First-principles data

rock-salt LaP (Fm-3m)
functional: PW91
bulk modulus: 72 GPa
experimental value: bulk modulus = 67 GPa

hexagonal InTe (P63/mmc), with the lattice vectors of InSe
functional: PET-OMat-S+D3(BJ) (machine-learned potential)
bulk modulus: 57 GPa
experimental value: InTe (I4/mcm): bulk modulus = 28.7 GPa (high-pressure diffraction)

hexagonal In2Zn2O5 (P63/mmc)
functional: MACE-MPA-0 (machine-learned potential)
bulk modulus: 136 GPa

tetragonal Ga3P2As (I-4m2)
functional: GFN1-xTB (tight binding)
bulk modulus: 65 GPa

ZrTaNbN3 (Amm2)
functional: PET-OMat-S (machine-learned potential)
bulk modulus: 296 GPa

tetragonal TaFeBa2O6 (P4/mmm)
functional: PET-OMat-S (machine-learned potential)
remark: not the ground state
bulk modulus: 142 GPa

wurtzite GaSb (P63mc)
functional: PET-OMat-S (machine-learned potential)
bulk modulus: 43 GPa
experimental value: GaSb (cubic, F-43m): bulk modulus = 56.35 GPa (298 K)

fcc Ti
functional: GFN1-xTB (tight binding)
bulk modulus: 155 GPa
experimental value: Ti (phase not stated): bulk modulus = 109 GPa (120 K)

HfGeCSi (P3m1)
functional: PET-OMAD-S (machine-learned potential)
bulk modulus: 107 GPa

monoclinic Mo4SSe6Te (Pm)
functional: SevenNet-l3i5+D3(BJ) (machine-learned potential)
bulk modulus: 47 GPa

InAlAsP (Pmm2)
functional: PBEsol
bulk modulus: 70 GPa

rhombohedral Zn4TeSe3 (R3m)
functional: Stillinger-Weber (force field)
bulk modulus: 76 GPa